Benchmark for Sm2Mn3Cu9P7 (P-6)

Volume: calculated: r2SCAN 14.34 Å³/atom | lab: 14.62 Å³/atom (173 K, diffraction)